First-principles data

HSE06 predicts that Li5BiO5 (C2/m) has an a-axis lattice constant of 9.845 Å, a length of lattice vector b of 4.175 Å, a c of 5.933 Å, a ρ of 4.677 g/cm^3, an average nearest-neighbour interatomic distance of 1.977 Å and an interaxial angle β in the conventional cell of 109.5 degrees.
r2SCAN predicts that Ba4CuAgAu2O8 (I4/mmm) (pressurized to 7.5 GPa) has an a-axis lattice constant of 5.421 Å, a c of 17.60 Å, a ρ of 7.979 g/cm^3, an average nearest-neighbour interatomic distance of 2.122 Å, a minimum first-shell coordination distance d_min of Au of 1.964 Å and a first-shell Au bond distance (max.) of 1.966 Å.
r2SCAN gives NaLaNiCuAs2 (P-6m2) (under biaxial strain of +1.6% in the (0001) plane) an a-axis lattice constant of 4.161 Å, a c of 16.55 Å, a ρ of 5.807 g/cm^3, an average nearest-neighbour interatomic distance of 2.630 Å, a minimum first-shell coordination distance d_min of La of 3.047 Å and a first-shell La bond distance (max.) of 3.285 Å.
r2SCAN gives Nb4Al (Fmmm) (uniaxial [001] strain of +0.75%) an a-axis lattice constant of 3.396 Å, a length of lattice vector b of 4.431 Å, a c of 23.36 Å, a ρ of 7.532 g/cm^3, an average nearest-neighbour interatomic distance of 2.791 Å and a minimum first-shell coordination distance d_min of Nb of 2.791 Å.
In the lab, Hf3N4 (cubic (c-Hf3N4), I-43d) shows a density of 13.06 g/cm³. r2SCAN gives Hf3N4 (C2/m) an a-axis lattice constant of 10.54 Å, a length of lattice vector b of 3.192 Å, a c of 5.615 Å, a ρ of 10.79 g/cm^3, an average nearest-neighbour interatomic distance of 2.143 Å and an interaxial angle β in the conventional cell of 105.5 degrees.
Measurements on unstrained CdSiP2 (I-42d) find a = 5.68, c = 10.44 Å and a density of 3.97 g/cm³ (298 K, pycnometry). HSE06 gives CdSiP2 (I-42d) (-1.6% uniaxial strain along [110]) an a-axis lattice constant of 5.648 Å, a c of 10.59 Å, a ρ of 3.983 g/cm^3, an average nearest-neighbour interatomic distance of 2.324 Å, a minimum first-shell coordination distance d_min of Cd of 2.551 Å and a first-shell Cd bond distance (max.) of 2.564 Å.
r2SCAN predicts that MgHg3Se4 (Pc) (uniaxial [001] strain of -1%) has an a-axis lattice constant of 7.487 Å, a length of lattice vector b of 8.704 Å, a c of 7.443 Å, a ρ of 6.818 g/cm^3, an average nearest-neighbour interatomic distance of 2.625 Å and a minimum first-shell coordination distance d_min of Hg of 2.667 Å.
Experimentally, PbZrO3 (Pbam) has a density of 8.3 g/cm³. HSE06 gives PbZrO3 (R-3c) an a-axis lattice constant of 5.850 Å, a c of 14.24 Å, a ρ of 8.176 g/cm^3, an average nearest-neighbour interatomic distance of 2.189 Å, a minimum first-shell coordination distance d_min of O of 2.097 Å and a first-shell O bond distance (max.) of 2.097 Å.
PBEsol predicts that Au8InSn2 (C2/m) (under biaxial strain of -2.25% in the (001) plane) has an a-axis lattice constant of 14.89 Å, a length of lattice vector b of 4.042 Å, a c of 6.932 Å, a ρ of 15.67 g/cm^3, an average nearest-neighbour interatomic distance of 2.853 Å and a minimum first-shell coordination distance d_min of Au of 2.828 Å.
Experimentally, C4H7I2NS2 (Cc) has a = 16.121, b = 5.95, c = 13.105 Å (293 K, X-ray diffraction, on the paper's own axes). r2SCAN gives C4H7I2NS2 (Cc) (+2.4% uniaxial strain along [010]) an a-axis lattice constant of 16.13 Å, a length of lattice vector b of 6.133 Å, a ρ of 2.509 g/cm^3, an average nearest-neighbour interatomic distance of 1.410 Å, a minimum first-shell coordination distance d_min of N of 1.321 Å and a first-shell N bond distance (max.) of 1.463 Å.
r2SCAN gives Ag5Si (Amm2) (uniaxial [100] strain of +2%) an a-axis lattice constant of 4.778 Å, a length of lattice vector b of 2.852 Å, a c of 14.99 Å, a ρ of 9.228 g/cm^3, an average nearest-neighbour interatomic distance of 2.841 Å and a minimum first-shell coordination distance d_min of Si of 2.833 Å.
In experiments on Mn2FeSi (F-43m), a = 5.672 Å (polycrystal, 295 K, X-ray diffraction). PBEsol gives Mn2FeSi (F-43m) (remark: doubtful) an a-axis lattice constant of 5.553 Å, a ρ of 7.519 g/cm^3 and an average nearest-neighbour interatomic distance of 2.404 Å.